{"compound": "As2 Nb1 P2 W1", "space_group": "Cm", "method": "DFT (r2SCAN)", "lattice constant a [Å]": 8.924, "lattice constant b [Å]": 3.324, "lattice constant c [Å]": 7.621, "density [g/cm³]": 8.137, "mean distance to the nearest neighbour [Å]": 2.528, "β of the conventional cell [°]": 118.1}
{"compound": "VSnS4", "system": "sheet, +1% biaxial strain in its plane", "method": "DFT (r2SCAN)", "work function [eV]": 6.3}
{"compound": "ordered Si0.5Ge0.5", "space_group": "P63mc", "method": "PBE0@PBE", "computed smallest direct gap [eV]": 1.531}
{"compound": "Se1 Te1 Zr1", "system": "2D sheet", "method": "DFT-LDA", "work function [eV]": 5.3}
{"compound": "gamma′-TaCo3", "method": "MACE-MPA-0 (machine-learned potential)", "remark": "without LO-TO splitting", "highest zone-center phonon [cm-1]": 231}
{"compound": "MgZn", "space_group": "Pm-3m", "system": "at 5 GPa", "method": "DFT-LDA", "volume [Å³/atom]": 15}
{"compound": "WC-type molybdenum mononitride", "space_group": "P-6m2", "method": "SevenNet-0 (machine-learned potential)", "volume [Å³/atom]": 10, "experiment": "MoN (P63mc): volume 10.01 Å³/atom (diffraction)"}
{"compound": "La2 O6 Pb1 Sn1", "space_group": "R-3", "method": "r2SCAN0", "computed smallest direct gap [eV]": 4.936}
{"compound": "O6 Pb1 Ru1 Sr1 Zr1", "space_group": "Pmmm", "method": "DFT (PBE)", "volume [Å³/atom]": 13}
{"compound": "B1 lanthanum monotelluride", "method": "DFT-LDA", "formation energy [eV/atom]": -1.6, "experiment": "formation enthalpy -279.2 kJ/mol (298 K, Knudsen effusion mass spectrometry)"}
{"compound": "Al1 O4 Sc1 Zn1", "space_group": "R3m", "method": "DFT (PBEsol)", "bulk modulus [GPa]": 185}
{"compound": "Mo1 O6 Pb2 Ti1", "space_group": "Fm-3m", "system": "in the unit cell of Ba2TiMoO6", "method": "DFT (r2SCAN)", "remark": "doubtful", "magnetic moment [μB/atom]": 0.2}
{"compound": "Cd1 Na2 Pb1", "space_group": "F-43m", "method": "PBE+D3(BJ)", "density of states within about 0.2 eV of the Fermi level [states/eV per atom]": 0.183}
{"compound": "ordered Hg0.5Zn0.5Te", "space_group": "P3m1", "method": "DFT (PBEsol)", "volume [Å³/atom]": 31}
{"compound": "ordered PbSe0.5Te0.5", "space_group": "R-3m", "method": "DFT (PBE)", "elastic constant C44 [GPa]": 39.05, "Poisson's ratio (Hill average)": 0.250, "longitudinal speed of sound in a polycrystal [km/s]": 3.107, "transverse speed of sound in a polycrystal [km/s]": 1.794, "elastic Debye temperature [K]": 185.9}
{"compound": "α-yttrium", "system": "at 8 GPa", "method": "RPBE", "density of states within about 0.2 eV of the Fermi level [states/eV per atom]": 1.813, "mean Fermi velocity [10⁵ m/s]": 2.686, "Drude plasma energy (mean over directions) [eV]": 4.678, "Drude plasma energy (in the basal plane) [eV]": 3.982, "Drude plasma energy (along c) [eV]": 5.826, "resistivity times mean free path, ρλ (mean over directions) [10⁻¹⁶ Ω m²]": 8.543}
{"compound": "Pt1 S2 Se2 W1", "space_group": "C2/m", "system": "at 2 GPa", "method": "r2SCAN+rVV10", "longest distance from Pt to its first shell of neighbours [Å]": 2.541, "change in volume [%]": -4.703}
{"compound": "ordered Ga0.25In0.75P0.5Sb0.5", "space_group": "R3m", "method": "DFT (PBE)", "density [g/cm³]": 4.997, "mean distance to the nearest neighbour [Å]": 2.647, "lattice constant a [Å]": 4.376, "lattice constant c [Å]": 43.26, "mean distance from the In site to its 4 nearest neighbours [Å]": 2.717}
{"compound": "MgCuO2", "space_group": "P-6m2", "method": "DFT (r2SCAN)", "volume [Å³/atom]": 11}
{"compound": "BaSn3O4", "space_group": "Cm", "method": "rev-vdW-DF2", "computed band gap [eV]": 0.8}
{"compound": "ordered Y3In0.5Ga0.5N4", "space_group": "C2/m", "method": "DFT (PBE)", "volume [Å³/atom]": 14}
{"compound": "Co2 Ge3 Si2 Ti4", "space_group": "Ibam", "method": "DFT (PBE)", "volume [Å³/atom]": 14}
{"compound": "Li3 P1 S2 Se2", "space_group": "P-42m", "system": "Cmm2 atomic arrangement with 57% mixed pairs", "method": "DFT (PBE)", "remark": "doubtful: the cells may differ in a second way, such as a distortion that only some of them made, so their differences needn't come from the stated change", "volume [Å³/atom]": 22}
{"compound": "Mo2 Pd1 Ru1", "space_group": "P4/mmm", "method": "DFT (PBE)", "computed band gap [eV]": 0.0}